formula & symmetry & case & theory & remark & result & measured \\
\hline
InGaNBi & #6 & - & HSE & - & near-Fermi-level density of states (DOS, window half-width ≈ 0.2 eV) 0.190 states/eV per atom & - \\
Al$_2$Si & #129 & cell parameters taken from Mg$_2$Si & LDA+SOC & - & near-Fermi-level density of states (DOS, window half-width ≈ 0.2 eV) 0.521 states/eV per atom & - \\
CsSnH & Ama2 & - & BLYP & doubtful & direction-averaged hole mass m$_h$ (harmonic mean) 1.353 m0 & - \\
Sc$_2$AlF$_9$ & #164 & (0001)-plane biaxial strain: -2.4% & r²SCAN & - & lattice constant a 5.353 Å; lattice constant c 6.955 Å; ρ 2.769 g cm⁻³; mean nearest-neighbor separation 1.879 Å; d$_{min}$(F–first shell) 1.797 Å; longest F bond length in the first coordination shell 2.007 Å & - \\
Mg$_2$AsN$_3$ & #36 & - & r²SCAN & - & cell volume per atom 12 A^3/atom & - \\
SnGe & #44 & - & PET-OMAD-S (machine-learned potential) & - & ΔH$_f$ 0.0 eV atom⁻¹ & - \\
HgMg$_3$STe$_3$ & #38 & - & HSE & - & cell volume per atom 31 A^3/atom & - \\
Ta$_3$Nb$_3$C$_4$ & #38 & - & mBEEF & - & cell volume per atom 12 A^3/atom & - \\
Zr$_6$C$_2$N & #162 & - & r²SCAN & - & cell volume per atom 17 A^3/atom & - \\
CdZn3Se4 & Pmm2 & - & r2SCAN+D3(BJ) & - & calculated E$_g$^dir 1.535 eV & CdZn3Se4 (alloy, F-43m): band gap = 2.46 eV (film, 15 K, photoluminescence) \\
Ag$_4$CaP$_2$ & #166 & - & r²SCAN & - & ρ 6.727 g cm⁻³; mean nearest-neighbor separation 2.669 Å; lattice constant a 4.437 Å; lattice constant c 23.17 Å; average P-site bond length (10 nearest neighbors) 2.879 Å & - \\
SnSi$_4$C & #44 & at a pressure of 8 GPa & PET-OMat-S (machine-learned potential) & - & lowest ω$_{opt}$(Γ) (< 0 if imaginary) 64.90 cm-1 & - \\
GeSi$_7$ & #146 & - & GFN1-xTB (tight binding) & - & near-Fermi-level density of states (DOS, window half-width ≈ 0.2 eV) 0.119 states/eV per atom & - \\
Cs$_2$K$_2$ZnP$_2$ & #166 & (11-20)-plane biaxial strain: +1.5% & r²SCAN & - & lattice constant c 26.17 Å; ρ 2.831 g cm⁻³; mean nearest-neighbor separation 2.900 Å; d$_{min}$(P–first shell) 2.207 Å; longest P bond length in the first coordination shell 2.207 Å; ε$_{zz}$ (z normal to the (11-20) plane) -0.979 % & - \\
La$_2$H$_2$Te$_2$SeS & #6 & - & HSE & - & calculated band gap 2.8 eV & - \\
Mo$_2$GaC & #160 & - & TPSS & - & ΔH$_f$ -0.2 eV atom⁻¹ & - \\